Computed values

Zr2FeSi3 (P6_3/mmc, #194); DFT-PBEsol; c33: 368.1 GPa; c44: 113.0 GPa; νH: 0.251; longitudinal sound velocity vl (polycrystalline): 7.161 km/s; polycrystalline shear wave velocity: 4.129 km/s; Debye temperature from elastic constants: 562.1 K
Nb4Mo8IrRh3 (Cm, #8), (001) plane strained biaxially by +1.5%; r2SCAN+SOC; density of electronic states g(E) within roughly 0.4 eV on either side of the Fermi level: 1.036 states/eV per atom
beta-Li3TaO4 (C2/c), at 10 GPa; revTPSS; theoretical minimum direct energy gap: 4.634 eV; vs experiment: Li3TaO4 (C2/c) at ambient pressure: smallest direct gap 4.85 eV (diffuse reflectance)
Fe3MnPtNi7 (Pmmm); DFT-r2SCAN; density of electronic states g(E) within roughly 0.4 eV on either side of the Fermi level: 0.622 states/eV per atom; DOS spin polarization near EF: -51.59 %; GH: 91.25 GPa; Young's modulus E in the Hill approximation: 237.0 GPa; largest local spin magnetic moment μ_spin: 3.801 μB; νH: 0.299
Co4Pd3Ni2 (C2/m); DFT (LDA); density of electronic states g(E) within roughly 0.2 eV on either side of the Fermi level: 1.041 states/eV per atom; DOS spin polarization near EF: -68.95 %; largest local spin magnetic moment μ_spin: 1.751 μB
CsRbHg4As2 (Pmm2, #25); DFT-PBEsol; formation enthalpy: -0.13 eV per atom
tungsten trisulphide (P2_1/c, #14); DFT-r2SCAN; orientationally averaged effective hole mass (harmonic average): 1.283 m0
Pt2Ga2Sn (P-3m1, #164); DFT (LDA); mean atomic volume: 17.7 Å3/atom
C10H6Cl2N2S2 (P-1), at 1 GPa; PBEsol+D3(BJ); theoretical bandgap: 2.45 eV
Ba2Mg4GaSn3 (P-4m2), +1.5% uniaxial strain along [001]; DFT-PBEsol; mean atomic volume: 27.7 Å3/atom
NiNa2Mn2O6 (R3), on the lattice of NiAg2Mn2O6; DFT-r2SCAN; net magnetization: 0.18 μB per atom
VTi2NbO8 (Cmm2, #35), in the VHf2NbO8 lattice; DFT-r2SCAN; net magnetization: 0.17 μB per atom
SrBi2O6 (P-31m, #162), at 5 GPa; MS-PBEl; orientationally averaged effective hole mass (harmonic average): 3.886 m0
FePt4Co4 (I4/mmm, #139); DFT-PBEsol; net magnetization: 1.28 μB per atom
Zn3Se2Te (I-4m2, #119), +1% [100] uniaxial strain; DFT-PBEsol; orientationally averaged effective hole mass (harmonic average): 0.200 m0; median optical transition energy: 4.847 eV; strain energy per atom: 0.492 meV per atom; axial stress under uniaxial loading (tensile positive): 0.725 GPa
C24Cl16N2 (P21/c); DD-r2SCANH; theoretical minimum direct energy gap: 3.091 eV
carbon dioxide (Pa-3, #205); rVV10 (remark: doubtful); orientationally averaged effective hole mass (harmonic average): 4.194 m0
Sn3S2Se4 (P3m1); SCAN; electron effective mass m*: 0.37 m0
PbWS2Se2 (P-3m1); SCAN; theoretical bandgap: 0.00 eV
Ca3Mg2Li2P4 (P-3m1, #164); PBE0; theoretical minimum direct energy gap: 3.508 eV; median optical transition energy: 5.784 eV
SbBSe (R-3m, #166), (0001) plane strained biaxially by +1.5%; rVV10; theoretical bandgap: 0.00 eV
PtSe2O8 (C2/m, #12), in the PtS2O8 lattice; RS-DDH; theoretical bandgap: 4.15 eV
BaCaZrTiO6 (P4mm, #99); DFT-r2SCAN (remark: doubtful); electron effective mass m*: 0.77 m0
Zr3Pt4Ge4 (Immm); DFT-PBEsol; theoretical bandgap: 0.00 eV